compound  symmetry  system  theory  remark  result  expt.
Al₃Ag₇  No. 12  -  SevenNet-l3i5 (machine-learned potential)  -  heat of formation -0.1 eV/atom  -
Ti3TaCd2C2  P3m1  -  DFT-PBEsol  -  minimum optical phonon frequency ω_min at the Γ point (imaginary modes negative) 55.80 cm⁻¹  -
Bi₄Cd₅Sr  No. 164  -1% strain applied along the [112̄0] axis  SevenNet-0 (machine-learned potential)  doubtful: the cells may differ in a second way, such as a distortion that only some of them made, so their differences needn't come from the stated change  mean atomic volume 33 Å3/atom  -
PtAuAg2  R-3m  -  DFT-PBEsol  -  computed bandgap 0.0 eV  -
SnMnTl₄F₁₂  No. 166  -  DFT-PBEsol  -  lattice parameter along the a axis 6.030 Å; c lattice constant 29.51 Å; density ρ 6.534 g/cc; mean nearest-neighbour distance 2.141 Å; minimum first-shell distance around F 1.822 Å; longest F–neighbour distance in the first coordination sphere 1.980 Å  -
C₂H₄Sb₄  No. 14  -1% (010) biaxial strain  r2SCAN+D3(BJ)  -  density of electronic states g(E) within roughly 0.4 eV on either side of the Fermi level 0.140 states/eV per atom; strain-induced change in total energy 0.682 meV per atom; mean biaxial stress (tension positive) -0.632 GPa  -
AgMn₃Ti₈  No. 123  -  HSE12s  -  density of electronic states g(E) within roughly 0.4 eV on either side of the Fermi level 0.706 states/eV per atom  -
CuS₂C₂O₆F₆  No. 2  -1.5% strain applied along the [010] axis  r2SCAN+D3(BJ)  -  net spin moment 0.1 μB/atom  -
half-Heusler PtTbSb  -  -  DFT (r2SCAN)  -  heat of formation -1.4 eV/atom  -
SnFe₅  No. 164  -  DFT (r2SCAN)  -  mean atomic volume 13 Å3/atom  -
MgAu2In  Fm-3m  -  DFT (r2SCAN)  -  heat of formation -0.4 eV/atom  -
Al₅GaCo₆  No. 65  +1% (001) biaxial strain  SevenNet-0 (machine-learned potential)  -  strain-induced change in total energy 1.402 meV per atom; mean biaxial stress (tension positive) 1.965 GPa  -
CsScTe2  Ama2  on the lattice of CsAlTe2  hybrid DFT (HSE06)  -  computed bandgap 2.1 eV  -
AgSbS₁₆F₆  No. 15  -  r2SCAN+D3(BJ)-ATM  doubtful  conduction-band effective mass 2.27 m0  -
Al₁₂AuPtSr₂  No. 139  -  AM05  -  density of electronic states g(E) within roughly 0.4 eV on either side of the Fermi level 0.248 states/eV per atom  -
theta-Al2Cu  I4/mcm  -1.5% uniaxial strain along [100]  DFT-PBEsol  -  mean atomic volume 14 Å3/atom  unstrained Al2Cu (I4/mcm): volume 14.96 Å³/atom (diffraction)